{"compound": "rock-salt ZnO", "space_group": "Fm-3m", "method": "GW (G0W0 from LDA)", "computed smallest direct gap [eV]": 3.811, "measured": "ZnO (P63mc): band gap 3.37 eV (powder, 10 K, photoluminescence)"}
{"compound": "BAl7N8", "space_group": "Cm, No. 8", "method": "r2SCAN", "computed smallest direct gap [eV]": 4.740}
{"compound": "AlGe2TaO6", "space_group": "P4/mmm, No. 123", "method": "HSE06@PBE", "computed smallest direct gap [eV]": 2.396}
{"compound": "ZnCdSn2O6", "space_group": "Cm", "method": "LAK", "computed smallest direct gap [eV]": 1.632}